Task: estimate the DFT-PBEsol result for Bi2ScHf3 in P-4m2, No. 115.
Answer: density of states within about 0.2 eV of the Fermi level 0.961 states/eV per atom

Q: What does rVV10 give for carbon diselenide (CSe2) in Pnma, No. 62?
A: The mean electron mass is 1.12 m_e.

Task: estimate the DFT-PBEsol result for AlGaCo4Ti2 in P4/mmm, No. 123.
Answer: density of states within about 0.2 eV of the Fermi level 0.613 states/eV per atom, spin polarisation near the Fermi level 31.92 % and largest spin moment on one atom 0.416 μB

Task: estimate the MACE-MPA-0 (machine-learned potential) result for potassium cyanamide (K2CN2) in C2/m, No. 12.
Answer: volume 18.1 Å³/atom

Q: What does B3LYP give for Mg6Cd2S5Te3 in P3m1, No. 156 (+1% biaxial strain in the (0001) plane, other dimensions held)?
A: The theoretical band gap is 1.76 eV.

Task: estimate the SevenNet-0 (machine-learned potential) result for V3CoNi2Si3 in P3m1.
Answer: volume 13.7 Å³/atom

Task: estimate the DFT (r2SCAN) result for Ag15P4S16Cl3 in I-43d, No. 220 (-3% biaxial strain in the (110) plane) (remark: doubtful: the cells may differ in a second way, such as a distortion that only some of them made, so their differences needn't come from the stated change).
Answer: energy relative to the unstrained cell 2.465 meV/atom and mean in-plane stress, positive in tension -1.001 GPa

Q: What does r²SCAN+D3(BJ) give for ScHSSe in Cmc2_1, No. 36 (+3% biaxial strain in the (010) plane, other dimensions held)?
A: The median energy of the optical transitions is 5.166 eV, the energy relative to the unstrained cell is 13.26 meV/atom and the mean in-plane stress, positive in tension is 3.184 GPa.

Task: estimate the hybrid DFT (HSE06) result for PtCo2 in Cmcm, No. 63 (-2.4% uniaxial strain along [100]).
Answer: net moment 1.50 μB/atom

Task: estimate the DFT-PBEsol result for La2CoCrO6 in R-3.
Answer: lattice constant a 5.441 Å, lattice constant c 12.96 Å, density 7.269 g/cm³ and mean distance to the nearest neighbour 2.018 Å

Task: estimate the rVV10 result for C8H4As2 in P2_1/c, No. 14.
Answer: volume 14.5 Å³/atom

Q: What does DFT (r2SCAN) give for ZrCu2Cs2Te4 in C222, No. 21?
A: The volume is 34.6 Å³/atom.

Q: What does RPA@r²SCAN give for InAlMgSiO6 in R3, No. 146?
A: The energy of formation is -2.79 eV/atom.

Task: estimate the rMS-RPBEl result for Ga2PtLa in Cmmm, No. 65 (-4.5% biaxial strain in the (010) plane).
Answer: volume 20.1 Å³/atom

Q: What does DFT (r2SCAN) give for RuCoFeGe in P3m1, No. 156 (P3m1 order with 33% unlike pairs)?
A: The net moment is 1.26 μB/atom.
Experiment gives RuCoFeGe (F-43m) a saturation moment per atom of 1.25 μB (5 K, isothermal magnetisation).

Task: estimate the DFT-PBEsol result for FeCaOTe in P2_1/m, No. 11 (+2% biaxial strain in the (001) plane, other dimensions held).
Answer: largest spin moment on one atom 3.141 μB, energy relative to the unstrained cell 5.949 meV/atom and mean in-plane stress, positive in tension 2.448 GPa